Calculated properties

Crystal, Space group, System, Method, Remark, Volume [Å^3/atom], experiment
orthorhombic Ag1 Cd3 Nb5 Ta1, No. 38, -, PET-MAD-S 1.6 (machine-learned potential), -, 18.7, -
monoclinic Ir2 Ta1 Ti1, No. 6, -, DFT-PBEsol, -, 15.4, -
LaSc3N4, P-6m2, -, DFT (r2SCAN), -, 15.7, -
orthorhombic O4 Pt1 Ru1, No. 65, +1.2% equibiaxial strain in (001), AM05, -, 10.7, -
hexagonal Cd2 Mn1 Te3, No. 186, -, hybrid DFT (HSE06), not the ground state, 34.5, -
orthorhombic Al2 Cu1 Mo1, No. 47, -, DFT (r2SCAN), -, 14.1, -
tetragonal Al1 B3 N4, No. 115, +1.5% strain applied along the [110] axis, DFT (r2SCAN), -, 7.0, -
tetragonal As1 Mn2, No. 129, +3% strain applied along the [100] axis, PET-OMat-S (machine-learned potential), -, 14.0, unstrained As1 Mn2 (P4/nmm): volume 14.86 Å³/atom (diffraction)
monoclinic ordered Si₀.₅Sn₀.₅, No. 8, pressurized to 3 GPa, HSEsol, -, 25.1, -
orthorhombic Hg2 Mg1 Te5 Zn2, No. 44, -, DFT (r2SCAN), -, 32.3, -
tetragonal Al1 Nb1 Ni1 Ru1, No. 119, pressurized to 4 GPa, DFT-PBEsol, -, 13.6, -
Y2GaP, C2/m, -, hybrid DFT (HSE06), -, 24.4, -